Relaxed structures from a DFT study of Re on Zn's site in ZnSe (F-43m)

They can include metastable forms and reference structures, such as a clean host or a free molecule. Learned potentials proposed many of the starting structures, and made any amorphous part.

A periodic cell (ReSe27Zn26, charge +1), relaxed in HSE06:
54
Lattice="-8.4998 0 8.4998 0 8.4998 8.4998 -8.4998 8.4998 0" pbc="T T T"
Zn -2.853 2.857 0.031
Zn -5.641 5.65 0.035
Zn -5.665 2.842 2.834
Zn -2.837 5.662 2.836
Zn -2.854 0.045 2.854
Zn -0.033 2.858 2.854
Zn -8.464 5.65 2.861
Zn -5.638 8.468 2.863
Se -4.248 4.245 4.251
Se -7.08 7.084 4.262
Se -9.91 9.913 4.26
Zn -5.646 0.045 5.645
Zn -8.468 2.858 5.646
Zn -0.035 5.651 5.639
Zn -2.86 8.469 5.638
Zn -2.834 2.841 5.666
Zn -11.327 5.684 5.674
Zn -5.662 5.662 5.665
Zn -8.498 8.504 5.68
Zn -5.677 11.332 5.676
Se -7.086 4.253 7.087
Se -9.914 7.083 7.086
Se -4.257 7.085 7.083
Se -12.741 9.913 7.088
Se -7.084 9.916 7.087
Se -9.913 12.744 7.085
Zn -5.647 2.856 8.468
Zn -8.5 5.679 8.5
Zn -2.857 5.651 8.465
Zn -11.321 8.504 8.501
Zn -5.678 8.504 8.499
Zn -8.5 11.332 8.5
Re -8.496 16.974 8.503
Se -9.912 4.253 9.913
Se -12.74 7.084 9.919
Se -7.084 7.083 9.915
Se -15.608 9.881 9.891
Se -9.914 9.916 9.914
Se -4.257 9.914 9.913
Se -12.748 12.748 9.92
Se -7.084 12.744 9.916
Se -9.894 15.602 9.896
Zn -5.673 5.683 11.325
Zn -8.501 8.505 11.319
Zn -11.323 11.332 11.323
Se -9.917 7.085 12.74
Se -7.088 9.914 12.742
Se -15.577 12.749 12.75
Se -12.749 9.932 12.751
Se -9.922 12.749 12.751
Se -12.749 15.586 12.75
Se -9.887 9.88 15.612
Se -12.749 12.748 15.579
Se -15.603 15.602 15.605

A periodic cell (ReSe27Zn26, charge -1), relaxed in HSE06:
54
Lattice="-8.4998 0 8.4998 0 8.4998 8.4998 -8.4998 8.4998 0" pbc="T T T"
Zn -2.8 5.621 2.82
Zn -8.494 5.716 2.788
Se -4.229 4.215 4.255
Se -7.048 7.05 4.267
Se -9.892 9.898 4.253
Zn -8.466 2.85 5.615
Zn -2.897 8.377 5.585
Zn -5.661 5.621 5.687
Zn -8.474 8.484 5.657
Zn -11.306 11.317 5.679
Se -7.063 4.198 7.105
Se -4.245 7.029 7.104
Se -9.898 7.066 7.086
Se -12.734 9.899 7.091
Se -7.065 9.907 7.084
Se -9.895 12.745 7.089
Zn -8.49 5.636 8.494
Zn -14.203 5.719 8.492
Zn -11.329 8.484 8.508
Zn -5.65 8.492 8.495
Zn -8.477 11.345 8.506
Zn -2.865 11.348 8.512
Zn -14.176 11.262 8.566
Zn -11.25 14.209 8.554
Se -9.761 15.682 9.813
Se -9.879 4.197 9.921
Se -12.719 7.051 9.935
Se -7.072 7.061 9.911
Se -15.622 9.776 9.866
Se -9.901 9.907 9.916
Se -4.224 9.879 9.925
Se -12.73 12.746 9.909
Se -7.053 12.73 9.934
Zn -14.166 8.502 11.319
Zn -8.49 8.492 11.33
Zn -16.918 11.265 11.313
Zn -11.32 11.339 11.341
Zn -5.648 11.299 11.334
Zn -14.141 14.161 11.341
Zn -11.25 16.942 11.293
Se -9.88 7.03 12.735
Se -12.754 9.913 12.729
Se -9.899 12.779 12.72
Se -7.059 9.879 12.755
Se -15.572 12.748 12.756
Se -12.738 15.601 12.75
Zn -14.141 11.339 14.165
Zn -16.934 14.21 14.232
Zn -11.329 14.165 14.157
Zn -14.197 16.944 14.234
Se -10.141 10.034 15.334
Se -12.765 12.781 15.589
Se -15.679 15.685 15.724
Re -8.709 8.766 16.782

A periodic cell (ReSe27Zn26, net moment 1 μB), relaxed in HSE06:
54
Lattice="-8.4998 0 8.4998 0 8.4998 8.4998 -8.4998 8.4998 0" pbc="T T T"
Zn -2.82 5.638 2.824
Zn -8.494 5.689 2.826
Zn -11.319 8.498 2.823
Zn -5.617 8.46 2.884
Zn -8.483 11.327 2.853
Se -4.247 4.234 4.253
Se -7.075 7.064 4.27
Se -9.912 9.908 4.256
Zn -2.886 8.46 5.612
Zn -5.674 5.638 5.681
Zn -11.335 5.681 5.666
Zn -14.178 8.498 5.68
Zn -8.495 8.502 5.67
Zn -11.329 11.335 5.672
Se -7.092 4.21 7.095
Se -9.911 7.076 7.089
Se -4.261 7.066 7.082
Se -12.746 9.908 7.088
Se -7.082 9.917 7.085
Se -9.914 12.754 7.085
Re -8.513 0.12 8.488
Zn -14.177 5.691 8.504
Zn -8.5 5.658 8.499
Zn -2.818 5.693 8.501
Zn -11.331 8.503 8.504
Zn -5.669 8.504 8.497
Zn -14.151 11.325 8.518
Zn -8.499 11.348 8.5
Zn -2.86 11.336 8.486
Se -9.904 4.21 9.908
Se -12.732 7.065 9.924
Se -7.085 7.076 9.913
Se -9.915 9.917 9.916
Se -4.249 9.907 9.916
Se -12.74 12.762 9.916
Se -7.08 12.752 9.919
Se -9.854 15.633 9.868
Se -15.526 9.863 9.977
Zn -5.665 5.68 11.333
Zn -8.503 8.504 11.329
Zn -11.33 11.344 11.328
Zn -5.668 11.334 11.33
Se -9.918 7.066 12.736
Se -12.75 9.939 12.749
Se -7.083 9.907 12.747
Se -9.922 12.766 12.738
Se -15.581 12.763 12.759
Se -12.749 15.599 12.751
Zn -8.511 11.338 14.135
Zn -8.499 5.692 14.179
Zn -14.171 11.345 14.17
Se -9.989 9.896 15.504
Se -12.761 12.766 15.58
Se -15.634 15.634 15.644

A periodic cell (ReSe27Zn26, net moment 3 μB), relaxed in HSE06:
54
Lattice="-8.4998 0 8.4998 0 8.4998 8.4998 -8.4998 8.4998 0" pbc="T T T"
Zn -8.46 5.635 2.848
Zn -2.851 5.674 2.828
Zn -0.022 2.889 2.867
Zn -5.66 8.505 2.855
Se -9.91 9.904 4.24
Se -4.25 4.234 4.251
Se -7.074 7.074 4.257
Zn -8.482 2.885 5.635
Zn -0.042 5.633 5.649
Zn -11.339 5.689 5.666
Zn -5.65 5.673 5.671
Zn -8.494 8.504 5.664
Zn -11.356 11.296 5.658
Se -7.08 4.264 7.087
Se -9.92 7.093 7.085
Se -4.225 7.079 7.086
Se -12.784 9.898 7.092
Se -7.073 9.907 7.082
Se -9.926 12.7 7.071
Re -8.49 0.077 8.507
Zn -11.337 2.866 8.493
Zn -5.662 2.867 8.506
Zn -8.5 5.689 8.499
Zn -11.351 8.503 8.503
Zn -5.649 8.503 8.495
Zn -8.5 11.318 8.499
Zn -11.308 14.149 8.483
Zn -5.691 14.148 8.514
Se -9.919 4.265 9.914
Se -12.773 7.079 9.915
Se -7.078 7.093 9.915
Se -9.925 9.906 9.918
Se -4.216 9.9 9.909
Se -7.072 12.702 9.929
Se -12.739 12.766 9.921
Se -9.835 15.534 9.881
Se -15.551 9.976 9.994
Zn -5.661 5.69 11.332
Zn -8.505 8.504 11.335
Zn -11.335 11.338 11.33
Zn -5.646 11.297 11.341
Zn -11.282 16.966 11.298
Se -9.924 7.075 12.744
Se -9.931 12.766 12.742
Se -12.749 15.609 12.75
Se -12.746 9.929 12.752
Se -7.089 9.904 12.761
Se -15.566 12.766 12.758
Zn -11.334 8.507 14.15
Zn -14.163 11.338 14.169
Zn -14.219 16.963 14.199
Se -9.941 9.972 15.519
Se -12.757 12.766 15.578
Se -15.663 15.529 15.617

A periodic cell (ReSe27Zn26, net moment 5 μB), relaxed in HSE06:
54
Lattice="-8.4998 0 8.4998 0 8.4998 8.4998 -8.4998 8.4998 0" pbc="T T T"
Zn -5.664 5.652 0.012
Zn -5.658 2.821 2.836
Zn -8.482 5.653 2.843
Zn -2.839 5.67 2.83
Zn -11.336 8.504 2.842
Zn -5.65 8.497 2.856
Se -4.249 4.245 4.251
Se -7.079 7.076 4.254
Se -9.908 9.912 4.25
Zn -8.494 2.861 5.648
Zn -2.843 2.821 5.663
Zn -11.33 5.675 5.669
Zn -5.661 5.669 5.67
Zn -0.018 5.652 5.656
Zn -8.495 8.503 5.667
Se -7.085 4.251 7.085
Se -9.914 7.087 7.086
Se -4.241 7.079 7.084
Se -12.759 9.909 7.091
Se -7.08 9.912 7.085
Se -9.92 12.728 7.077
Re -8.493 0.03 8.504
Zn -11.347 2.861 8.502
Zn -5.651 2.863 8.497
Zn -8.5 5.678 8.499
Zn -2.834 5.653 8.488
Zn -11.339 8.502 8.503
Zn -5.661 8.502 8.496
Zn -8.5 11.329 8.499
Se -9.914 4.251 9.916
Se -12.757 7.079 9.917
Se -7.084 7.087 9.914
Se -9.918 9.912 9.916
Se -4.239 9.91 9.91
Se -7.078 12.728 9.923
Se -12.742 12.756 9.924
Se -15.522 9.974 9.982
Se -9.951 15.53 9.96
Zn -5.67 5.676 11.329
Zn -8.505 8.503 11.332
Zn -11.33 11.339 11.332
Zn -8.507 2.863 11.353
Se -9.919 7.076 12.748
Se -9.921 12.755 12.745
Se -12.749 15.573 12.75
Se -12.747 9.926 12.752
Se -7.09 9.912 12.751
Se -15.577 12.756 12.756
Zn -11.347 8.498 14.147
Zn -5.664 8.504 14.155
Zn -14.169 11.339 14.168
Se -9.971 9.971 15.525
Se -15.545 15.529 15.54
Se -12.755 12.754 15.577

A periodic cell (ReSe27Zn26, charge +2, net moment 3 μB), relaxed in HSE06:
54
Lattice="-8.4998 0 8.4998 0 8.4998 8.4998 -8.4998 8.4998 0" pbc="T T T"
Zn -2.892 2.875 0.044
Zn -5.621 5.649 0.067
Zn -5.668 2.853 2.83
Zn -2.824 5.625 2.827
Zn -2.889 0.101 2.889
Zn -0.049 2.875 2.894
Zn -8.434 5.648 2.88
Zn -5.566 8.401 2.936
Se -4.247 4.233 4.252
Se -7.076 7.071 4.29
Se -9.901 9.91 4.279
Zn -5.612 0.101 5.61
Zn -8.454 2.879 5.602
Zn -0.067 5.648 5.62
Zn -2.932 8.407 5.566
Zn -2.829 2.852 5.672
Zn -5.671 5.625 5.676
Zn -11.319 5.691 5.682
Zn -8.492 8.498 5.7
Zn -5.686 11.328 5.686
Se -7.102 4.222 7.102
Se -9.909 7.078 7.091
Se -4.283 7.075 7.079
Se -12.722 9.909 7.099
Se -7.087 9.919 7.09
Se -9.904 12.752 7.095
Zn -2.878 5.649 8.431
Re -8.499 0.076 8.501
Zn -5.612 2.872 8.452
Zn -8.5 5.682 8.499
Zn -11.301 8.498 8.508
Zn -5.697 8.499 8.493
Zn -8.498 11.326 8.501
Se -9.896 4.222 9.898
Se -12.711 7.072 9.924
Se -7.089 7.079 9.91
Se -9.911 9.919 9.912
Se -4.274 9.911 9.903
Se -12.742 12.76 9.928
Se -7.091 12.752 9.909
Se -9.873 15.646 9.879
Se -15.53 9.813 9.973
Zn -5.682 5.691 11.317
Zn -8.506 8.499 11.3
Zn -11.315 11.329 11.312
Se -9.92 7.075 12.714
Se -7.096 9.912 12.723
Se -12.75 9.953 12.75
Se -9.933 12.762 12.74
Se -15.568 12.76 12.758
Se -12.749 15.582 12.75
Se -9.967 9.825 15.528
Se -12.758 12.761 15.569
Se -15.621 15.647 15.626

A periodic cell (ReSe27Zn26, charge +2, net moment 1 μB), relaxed in HSE06 with forces of up to 0.16 eV/Å left:
54
Lattice="-8.4998 0 8.4998 0 8.4998 8.4998 -8.4998 8.4998 0" pbc="T T T"
Zn -2.869 2.877 0.069
Zn -5.611 5.625 0.063
Zn -5.671 2.85 2.837
Zn -2.84 5.665 2.846
Zn -2.877 0.084 2.879
Zn -0.074 2.894 2.892
Zn -8.438 5.627 2.887
Zn -5.609 8.431 2.893
Se -4.248 4.243 4.251
Se -7.09 7.088 4.264
Se -9.9 9.908 4.269
Zn -5.625 0.083 5.62
Zn -8.428 2.895 5.607
Zn -0.063 5.626 5.612
Zn -2.888 8.431 5.609
Zn -2.828 2.848 5.663
Zn -11.323 5.691 5.683
Zn -5.66 5.664 5.653
Zn -8.494 8.501 5.698
Zn -5.675 11.321 5.686
Se -7.089 4.266 7.083
Se -9.914 7.083 7.088
Se -4.267 7.086 7.083
Se -12.73 9.913 7.089
Se -7.083 9.917 7.089
Se -9.905 12.744 7.09
Zn -5.631 2.877 8.43
Zn -2.887 5.626 8.435
Zn -8.5 5.692 8.499
Zn -11.31 8.502 8.502
Zn -5.689 8.503 8.497
Zn -8.499 11.319 8.5
Re -8.496 16.966 8.503
Se -9.91 4.266 9.917
Se -12.73 7.085 9.917
Se -7.083 7.083 9.913
Se -15.613 9.855 9.875
Se -9.915 9.917 9.912
Se -4.269 9.915 9.912
Se -12.757 12.741 9.921
Se -7.092 12.745 9.912
Se -9.902 15.618 9.867
Zn -5.677 5.691 11.316
Zn -8.504 8.502 11.302
Zn -11.323 11.321 11.314
Se -9.907 7.09 12.737
Se -7.098 9.91 12.732
Se -9.937 12.747 12.749
Se -12.748 9.935 12.751
Se -15.562 12.746 12.752
Se -12.749 15.583 12.751
Se -9.881 9.851 15.632
Se -12.74 12.74 15.578
Se -15.596 15.615 15.636

A periodic cell (ReSe27Zn26, charge +4, net moment 1 μB), relaxed in DD-RSH-CAM with forces of up to 0.14 eV/Å left:
54
Lattice="-8.4998 0 8.4998 0 8.4998 8.4998 -8.4998 8.4998 0" pbc="T T T"
Zn -2.971 2.993 0.148
Zn -5.583 5.573 0.112
Zn -5.664 2.85 2.841
Zn -2.855 5.671 2.838
Zn -2.927 0.124 2.932
Zn -8.379 5.575 2.926
Zn -5.562 8.381 2.948
Zn -0.162 3.007 2.991
Se -4.25 4.244 4.249
Se -7.097 7.092 4.276
Se -9.89 9.895 4.278
Zn -8.343 3.014 5.495
Zn -2.954 8.374 5.535
Zn -5.576 0.125 5.561
Zn -0.128 5.573 5.565
Zn -2.837 2.849 5.656
Zn -11.315 5.71 5.69
Zn -5.65 5.67 5.655
Zn -8.489 8.498 5.72
Zn -5.694 11.306 5.697
Se -7.107 4.291 7.094
Se -9.921 7.093 7.082
Se -4.265 7.1 7.099
Se -12.734 9.897 7.102
Se -7.085 9.914 7.087
Se -9.899 12.719 7.097
Zn -5.547 2.981 8.351
Zn -2.923 5.571 8.381
Zn -8.502 5.742 8.495
Zn -11.29 8.502 8.504
Zn -5.716 8.503 8.491
Zn -8.5 11.287 8.499
Re -8.496 16.951 8.503
Se -15.661 9.791 9.797
Se -9.895 15.661 9.85
Se -9.898 4.292 9.898
Se -12.739 7.099 9.897
Se -7.083 7.094 9.912
Se -9.919 9.914 9.908
Se -4.268 9.897 9.893
Se -7.1 12.718 9.903
Se -12.749 12.756 9.946
Zn -5.69 5.709 11.302
Zn -8.514 8.501 11.273
Zn -11.313 11.307 11.294
Se -9.905 7.095 12.719
Se -7.113 9.898 12.718
Se -12.753 9.96 12.745
Se -9.969 12.767 12.728
Se -12.752 15.565 12.747
Se -15.538 12.764 12.763
Se -12.758 12.759 15.543
Se -15.611 15.66 15.644
Se -9.835 9.782 15.708

A periodic cell (ReSe27Zn26, charge +3, net moment 2 μB), relaxed in DD-RSH-CAM:
54
Lattice="-8.4998 0 8.4998 0 8.4998 8.4998 -8.4998 8.4998 0" pbc="T T T"
Zn -2.923 2.927 0.118
Zn -5.586 5.592 0.1
Zn -5.663 2.846 2.839
Zn -2.844 5.666 2.845
Zn -2.917 0.115 2.918
Zn -0.114 2.926 2.921
Zn -8.402 5.591 2.915
Zn -5.586 8.409 2.914
Se -4.248 4.244 4.252
Se -7.089 7.094 4.269
Se -9.901 9.903 4.277
Zn -5.58 0.116 5.581
Zn -8.385 2.927 5.577
Zn -0.1 5.592 5.585
Zn -2.918 8.405 5.582
Zn -2.835 2.845 5.663
Zn -11.31 5.69 5.689
Zn -5.656 5.665 5.654
Zn -8.495 8.5 5.707
Zn -5.69 11.314 5.691
Se -7.093 4.276 7.093
Se -9.914 7.085 7.085
Se -4.271 7.095 7.09
Se -12.721 9.904 7.097
Se -7.086 9.913 7.087
Se -9.902 12.729 7.096
Zn -5.579 2.925 8.384
Zn -2.914 5.592 8.397
Zn -8.5 5.714 8.499
Zn -11.293 8.5 8.504
Zn -5.707 8.501 8.496
Zn -8.498 11.299 8.501
Re -8.493 16.949 8.507
Se -15.661 9.853 9.834
Se -9.905 4.277 9.907
Se -12.729 7.094 9.911
Se -7.084 7.085 9.915
Se -9.913 9.914 9.913
Se -4.277 9.904 9.905
Se -12.749 12.746 9.939
Se -7.094 12.73 9.906
Se -9.883 15.628 9.879
Zn -5.689 5.691 11.31
Zn -8.503 8.501 11.292
Zn -11.31 11.314 11.309
Se -9.908 7.096 12.731
Se -7.097 9.904 12.724
Se -12.749 9.948 12.75
Se -15.558 12.747 12.75
Se -9.941 12.745 12.751
Se -12.748 15.559 12.75
Se -12.748 12.746 15.56
Se -15.616 15.629 15.619
Se -9.827 9.84 15.677

A periodic cell (ReSe27Zn26, charge +2, net moment 1 μB), relaxed in DD-RSH-CAM:
54
Lattice="-8.4998 0 8.4998 0 8.4998 8.4998 -8.4998 8.4998 0" pbc="T T T"
Zn -2.866 2.876 0.075
Zn -5.61 5.617 0.071
Zn -5.665 2.845 2.841
Zn -2.84 5.67 2.845
Zn -2.882 0.077 2.888
Zn -0.075 2.895 2.891
Zn -8.437 5.623 2.887
Zn -5.622 8.447 2.882
Se -4.248 4.247 4.251
Se -7.091 7.093 4.262
Se -9.902 9.908 4.269
Zn -5.619 0.077 5.613
Zn -8.425 2.895 5.609
Zn -0.065 5.622 5.612
Zn -2.877 8.445 5.618
Zn -2.834 2.845 5.659
Zn -11.32 5.684 5.687
Zn -5.66 5.669 5.654
Zn -8.497 8.503 5.697
Zn -5.677 11.321 5.689
Se -7.091 4.272 7.084
Se -9.916 7.085 7.086
Se -4.266 7.092 7.082
Se -12.732 9.911 7.086
Se -7.083 9.914 7.089
Se -9.904 12.735 7.087
Zn -5.633 2.878 8.426
Zn -2.888 5.62 8.427
Zn -8.5 5.7 8.499
Zn -11.312 8.504 8.499
Zn -5.688 8.504 8.5
Zn -8.499 11.313 8.5
Re -8.494 16.957 8.504
Se -9.907 4.272 9.916
Se -12.733 7.092 9.919
Se -7.082 7.085 9.914
Se -15.631 9.872 9.854
Se -9.915 9.914 9.911
Se -4.267 9.911 9.915
Se -12.756 12.741 9.921
Se -7.093 12.736 9.915
Se -9.912 15.61 9.87
Zn -5.679 5.684 11.313
Zn -8.503 8.504 11.302
Zn -11.322 11.322 11.31
Se -9.907 7.094 12.738
Se -7.096 9.908 12.732
Se -9.939 12.746 12.748
Se -12.748 9.939 12.751
Se -15.56 12.746 12.753
Se -12.749 15.569 12.751
Se -12.739 12.739 15.578
Se -15.587 15.607 15.632
Se -9.863 9.866 15.654

A periodic cell (ReSe27Zn26, net moment 5 μB), relaxed in DD-RSH-CAM:
54
Lattice="-8.4998 0 8.4998 0 8.4998 8.4998 -8.4998 8.4998 0" pbc="T T T"
Zn -2.846 2.851 0.007
Zn -5.648 5.652 0.01
Zn -2.848 0.014 2.848
Zn -5.667 2.836 2.833
Zn -0.007 2.853 2.847
Zn -8.49 5.652 2.852
Zn -5.65 8.498 2.851
Se -4.249 4.248 4.25
Se -7.082 7.082 4.252
Se -9.915 9.915 4.251
Zn -0.01 5.653 5.648
Zn -5.652 0.014 5.651
Zn -2.834 2.837 5.666
Zn -8.493 2.851 5.654
Zn -11.331 5.674 5.668
Zn -5.667 5.671 5.667
Zn -8.5 8.505 5.667
Zn -2.848 8.498 5.652
Se -7.083 4.25 7.084
Se -9.915 7.084 7.085
Se -4.25 7.082 7.084
Se -12.749 9.915 7.084
Se -7.083 9.915 7.084
Se -9.916 12.746 7.084
Zn -5.653 2.853 8.492
Zn -8.5 5.673 8.499
Zn -2.85 5.653 8.489
Zn -11.333 8.505 8.5
Zn -5.667 8.505 8.499
Zn -8.5 11.336 8.499
Re -8.495 16.99 8.503
Se -9.915 4.25 9.917
Se -12.748 7.082 9.917
Se -7.083 7.084 9.916
Se -9.916 9.915 9.916
Se -4.25 9.915 9.916
Se -12.75 12.749 9.923
Se -7.083 12.746 9.917
Se -15.525 9.97 9.975
Se -9.974 15.519 9.977
Zn -11.333 5.671 11.332
Zn -5.669 5.674 11.33
Zn -8.5 8.505 11.332
Zn -11.332 11.337 11.332
Se -9.916 7.082 12.749
Se -7.083 9.915 12.749
Se -15.576 12.748 12.748
Se -12.748 9.923 12.751
Se -9.922 12.748 12.753
Se -12.749 15.579 12.75
Zn -14.167 11.337 14.167
Se -9.969 9.967 15.53
Se -15.522 15.519 15.524
Se -12.746 12.747 15.578

A periodic cell (ReSe27Zn26, charge -1, net moment 2 μB), relaxed in DD-RSH-CAM:
54
Lattice="-8.4998 0 8.4998 0 8.4998 8.4998 -8.4998 8.4998 0" pbc="T T T"
Se -7.08 7.069 4.242
Se -9.911 9.904 4.229
Se -4.249 4.233 4.251
Zn -8.496 8.503 5.649
Zn -5.665 5.674 5.67
Zn -11.34 11.303 5.664
Zn -8.49 14.167 5.691
Se -7.079 4.248 7.086
Se -9.919 7.085 7.082
Se -4.232 7.071 7.083
Se -12.777 9.903 7.09
Se -7.074 9.907 7.079
Se -9.923 12.72 7.075
Re -8.497 0.085 8.501
Zn -8.5 5.67 8.5
Zn -11.354 8.503 8.503
Zn -5.644 8.502 8.496
Zn -14.171 11.347 8.534
Zn -8.499 11.334 8.5
Zn -11.298 14.171 8.513
Zn -5.699 14.17 8.486
Se -9.83 15.568 9.844
Se -9.917 4.248 9.917
Se -12.765 7.071 9.918
Se -7.079 7.085 9.919
Se -9.922 9.907 9.923
Se -4.221 9.904 9.913
Se -7.074 12.721 9.926
Se -12.739 12.766 9.921
Se -15.55 9.945 9.962
Zn -11.334 5.674 11.329
Zn -14.169 8.516 11.336
Zn -11.341 11.346 11.339
Zn -5.661 11.304 11.335
Zn -16.975 11.353 11.334
Zn -14.154 14.18 11.342
Zn -8.51 14.166 11.31
Zn -11.274 16.942 11.277
Zn -8.503 8.503 11.351
Se -12.749 9.928 12.75
Se -9.926 12.764 12.744
Se -9.918 7.069 12.76
Se -7.085 9.905 12.773
Se -15.574 12.765 12.757
Se -12.749 15.62 12.75
Zn -11.331 8.519 14.163
Zn -14.16 11.347 14.159
Zn -8.524 11.355 14.165
Zn -11.345 14.181 14.156
Zn -14.225 16.942 14.222
Se -9.948 9.949 15.541
Se -12.758 12.765 15.577
Se -15.665 15.567 15.658
Zn -11.33 11.35 16.967

A periodic cell (ReSe27Zn26, charge -1, net moment 4 μB), relaxed in DD-RSH-CAM with forces of up to 0.16 eV/Å left:
54
Lattice="-8.4998 0 8.4998 0 8.4998 8.4998 -8.4998 8.4998 0" pbc="T T T"
Se -7.079 7.072 4.245
Se -9.918 9.906 4.239
Se -4.249 4.235 4.251
Zn -8.504 2.842 5.664
Zn -5.664 5.671 5.671
Zn -8.496 8.502 5.651
Zn -11.334 11.311 5.667
Zn -8.493 14.17 5.683
Se -7.078 4.249 7.085
Se -9.918 7.086 7.082
Se -4.234 7.072 7.083
Se -12.767 9.909 7.08
Se -7.072 9.91 7.078
Se -9.917 12.733 7.081
Re -8.497 0.099 8.497
Zn -8.5 5.669 8.5
Zn -11.354 8.502 8.501
Zn -5.644 8.502 8.499
Zn -14.173 11.332 8.521
Zn -8.499 11.331 8.5
Zn -11.307 14.169 8.517
Zn -5.689 14.166 8.483
Se -9.919 4.25 9.917
Se -12.763 7.073 9.918
Se -7.08 7.086 9.918
Se -9.925 9.91 9.923
Se -4.231 9.909 9.922
Se -7.081 12.733 9.921
Se -12.749 12.758 9.912
Se -9.913 15.542 9.921
Se -15.527 9.972 9.992
Zn -8.496 2.842 11.337
Zn -11.335 5.671 11.329
Zn -14.166 8.514 11.338
Zn -8.503 8.502 11.348
Zn -5.666 11.311 11.333
Zn -11.341 11.35 11.339
Zn -14.155 14.177 11.343
Zn -8.507 14.17 11.317
Zn -11.296 16.957 11.302
Se -9.912 12.759 12.749
Se -12.749 15.608 12.75
Se -9.919 7.072 12.756
Se -12.748 9.922 12.751
Se -7.079 9.906 12.763
Se -15.587 12.759 12.751
Zn -11.332 8.516 14.164
Zn -14.158 11.35 14.159
Zn -11.344 14.177 14.155
Zn -14.203 16.957 14.198
Se -9.971 9.976 15.511
Se -12.747 12.757 15.586
Se -15.582 15.537 15.58
Zn -11.328 11.334 16.98

A periodic cell (ReSe27Zn26, charge -3, net moment 2 μB), relaxed in DD-RSH-CAM:
54
Lattice="-8.4998 0 8.4998 0 8.4998 8.4998 -8.4998 8.4998 0" pbc="T T T"
Zn -8.481 11.265 2.84
Zn -5.615 8.439 2.885
Se -4.249 4.246 4.25
Se -7.095 7.033 4.262
Se -9.937 9.897 4.273
Zn -2.883 8.44 5.615
Zn -5.693 5.635 5.7
Zn -8.495 8.487 5.656
Zn -11.323 11.348 5.683
Se -7.092 4.193 7.096
Se -4.254 7.036 7.102
Se -9.916 7.057 7.084
Se -12.735 9.896 7.064
Se -7.086 9.911 7.087
Se -9.913 12.774 7.089
Re -8.507 0.384 8.495
Zn -8.502 5.628 8.498
Zn -11.346 8.488 8.502
Zn -5.654 8.492 8.495
Zn -14.181 11.255 8.518
Zn -2.814 11.257 8.488
Zn -8.499 11.363 8.5
Zn -11.247 14.241 8.593
Se -9.816 15.757 9.819
Se -9.899 4.192 9.912
Se -12.74 7.034 9.903
Se -7.085 7.061 9.913
Se -9.915 9.911 9.912
Se -4.26 9.893 9.938
Se -12.734 12.76 9.884
Se -7.086 12.777 9.912
Se -15.455 9.926 10.059
Zn -11.3 5.634 11.304
Zn -8.506 8.492 11.343
Zn -5.678 11.347 11.314
Zn -11.34 11.357 11.336
Zn -14.159 14.133 11.338
Zn -8.587 14.243 11.252
Zn -11.296 16.932 11.305
Se -9.899 7.035 12.742
Se -12.75 9.933 12.749
Se -7.059 9.895 12.729
Se -9.894 12.763 12.724
Se -12.751 15.568 12.75
Se -15.605 12.764 12.776
Zn -8.511 11.27 14.161
Zn -14.157 11.357 14.165
Zn -11.344 14.128 14.158
Zn -14.201 16.932 14.198
Zn -16.911 14.244 14.253
Se -10.05 9.937 15.432
Se -12.765 12.757 15.616
Se -15.684 15.758 15.683
Zn -14.247 14.241 16.908

A periodic cell (ReSe27Zn26, charge -2, net moment 3 μB), relaxed in DD-RSH-CAM:
54
Lattice="-8.4998 0 8.4998 0 8.4998 8.4998 -8.4998 8.4998 0" pbc="T T T"
Zn -2.761 2.767 0.036
Se -4.237 4.223 4.25
Se -7.052 7.046 4.261
Se -9.9 9.91 4.259
Zn -2.873 8.389 5.562
Zn -8.477 8.484 5.648
Zn -8.456 2.81 5.65
Zn -5.657 5.632 5.697
Zn -11.321 11.316 5.685
Se -7.055 4.204 7.11
Se -4.223 7.034 7.098
Se -9.905 7.065 7.079
Se -12.753 9.894 7.089
Se -7.059 9.908 7.076
Se -9.894 12.743 7.082
Zn -8.487 5.642 8.494
Zn -11.344 8.48 8.506
Zn -5.632 8.492 8.488
Zn -8.481 11.339 8.503
Zn -14.179 11.263 8.587
Zn -11.221 14.217 8.562
Se -9.775 15.699 9.828
Se -9.878 4.226 9.932
Se -12.755 7.05 9.913
Se -7.059 7.065 9.908
Se -15.616 9.823 9.897
Se -9.907 9.902 9.918
Se -4.228 9.878 9.937
Se -7.06 12.739 9.92
Se -12.712 12.753 9.905
Zn -11.315 5.643 11.307
Zn -14.183 8.513 11.307
Zn -8.488 8.486 11.337
Zn -16.926 11.267 11.299
Zn -5.658 11.3 11.323
Zn -14.128 14.152 11.345
Zn -8.52 14.209 11.277
Zn -11.249 16.943 11.298
Zn -11.32 11.343 11.352
Se -9.873 7.013 12.728
Se -12.767 9.915 12.712
Se -9.881 12.765 12.734
Se -7.049 9.875 12.75
Se -15.555 12.742 12.75
Se -12.735 15.59 12.764
Zn -14.119 11.354 14.167
Zn -11.341 14.13 14.165
Zn -16.898 14.196 14.227
Zn -14.224 16.904 14.248
Se -10.147 10.023 15.3
Se -12.739 12.75 15.63
Se -15.748 15.71 15.712
Re -8.736 8.846 16.831
Zn -14.243 14.228 16.913
